compound & symmetry & system & functional & remark & result & lab value \\
\hline
cubic perovskite cesium calcium fluoride & - & - & r²SCAN & - & V/N 18.4 A^3/atom & - \\
orthorhombic calcium titanium oxide & - & - & r²SCAN & - & formation energy of a surface O vacancy 5.48 eV & - \\
ReMgPb$_2$O$_6$ & Fm-3m & - & r²SCAN & - & maximum on-site magnetic moment 0.48 μB; saturation magnetisation μ_0M_s 0.09 T; modulus of the electron spin polarization P(E$_F$) 96 %; ferromagnetic stabilization energy relative to the lowest competing magnetic order 9 meV per magnetic atom & - \\
SrLiP & P6$_3$/mmc & (11-20) face & r2SCAN+rVV10 & - & surface energy per unit area 0.88 J/m² & - \\
WSc$_6$O$_{12}$ & R-3 & $\mathrm{Cl_{O}}$ defect & the study of a defect in HSE06 (with r2SCAN's lattice and size correction) & - & depth of the defect donor level from the conduction band edge (HSE06 hybrid functional) 0.98 eV; deepest defect transition level measured from the nearer of the VBM and CBM (HSE06) 0.98 eV & - \\
Zr9O2N4 & C2/m & (10-3) surface & PBEsol & - & workfunction 3.13 eV & - \\
Ta$_3$SeI$_7$ & P6$_3$mc & (10-10) face & the study of adsorption in HSE06 (starting from r2SCAN+rVV10's structures) & - & hydrogen adsorption energy calculated with the HSE06 hybrid functional 0.60 eV & - \\
Zn$_3$Ni$_2$Th & P6/mmm & - & r²SCAN & - & V/N 15.7 A^3/atom & - \\
pseudowollastonite-type strontium metasilicate & - & $\mathrm{Si_{i}}$ defect & r²SCAN & with the framework broken & binding energy for single-Si insertion -4.06 eV & - \\
Au$_5$Cu$_2$Pd$_5$ & C2/m & - & r²SCAN & - & calculated band gap 0.00 eV & - \\
α-gallium orthophosphate & P3$_1$21 & - & r2SCAN+rVV10 & - & bulk modulus K 45 GPa & - \\
TaCu$_3$TeSe$_2$S & Cm & - & DD-RSH-CAM with spin-orbit coupling & - & calculated DD-RSH-CAM minimum direct gap minus fundamental gap 0.71 eV & - \\
Al$_3$Ag$_2$Ba & P6/mmm & (10-10) face & r²SCAN & - & surface energy per unit area 0.75 J/m² & - \\
Mg$_2$GeSiN$_4$ & Pmn2$_1$ & - & r²SCAN & - & density ρ 3.83 g/cm³; energy above the lowest-energy combination of other phases 55 meV/atom; atomization energy per atom 4.89 eV atom⁻¹ & - \\
Ir$_2$Mn & Cmmm & - & r²SCAN & - & density ρ 17.57 g/cm³; energy above the lowest-energy combination of other phases 23 meV/atom; atomization energy per atom 6.13 eV atom⁻¹; total DOS at the Fermi energy 0.58 per eV per atom & - \\
Ag8Cd4FeSn3Se12S4 & Cm & - & r2SCANh & - & calculated band gap 0.00 eV & - \\
Ca$_2$PF & R-3m & - & r²SCAN & - & density ρ 2.59 g/cm³; energy above the lowest-energy combination of other phases 214 meV/atom; atomization energy per atom 4.32 eV atom⁻¹ & - \\
HfZnF$_6$ & R-3 & - & r2SCAN+rVV10 & - & density ρ 5.60 g/cm³; energy above the lowest-energy combination of other phases 31 meV/atom; atomization energy per atom 5.23 eV atom⁻¹ & - \\
Fe$_3$Si$_2$ & R-3m & - & r²SCAN & - & V/N 12.7 A^3/atom & - \\
Ti$_2$PbO$_6$ & C2/m & - & B3LYP & - & V/N 12.3 A^3/atom & - \\
RbAl2Ge2 & I4/mmm & (001) surface & r²SCAN & - & surface energy per unit area 0.30 J/m² & - \\
ZrMnGe & P-62m & - & r²SCAN & - & V/N 17.2 A^3/atom & - \\
MoIn$_3$O$_7$ & P2$_1$ & - & r2SCAN+U & - & density ρ 6.87 g/cm³; energy above the lowest-energy combination of other phases 81 meV/atom & - \\
SrCu2SnSe4 & I-4 & - & r²SCAN & - & magnetic moment per atom 0.00 Bohr magnetons per atom & - \\
In$_2$MgGeN$_4$ & I-42m & - & HSE06+D3 & - & formation energy from the elements -0.34 eV atom⁻¹ & - \\
Li23AgMn4Cl32 & C2/m & - & r2SCAN+U & - & bulk modulus K 31 GPa & - \\
X2-Y2SiO5 & C2/c & - & HSE06 & - & calculated minimum direct band gap 6.51 eV & optical gap 6.69 eV (8 K) \\
C$_4$H$_6$O$_5$N$_6$ & P2$_1$ & - & HSE06 & - & calculated minimum direct band gap 3.35 eV & - \\
Pt$_2$LuSi & Pnma & (201) face & PBEsol & - & surface energy per unit area 1.73 J/m² & - \\
Zr$_3$C$_2$ & R-3m & $\mathrm{B_{i}}$ defect & r²SCAN & - & ΔV on adding one B atom 7.0 Å³; total magnetic moment of the cell with one extra B atom relative to the pristine cell 0.00 μB & - \\
Si$_2$BP & I-42d & - & DD-RSH-CAM & - & bandgap calculated with the DD-RSH-CAM functional 0.90 eV & - \\
NiVTa & Amm2 & - & r²SCAN & - & V/N 13.7 A^3/atom & - \\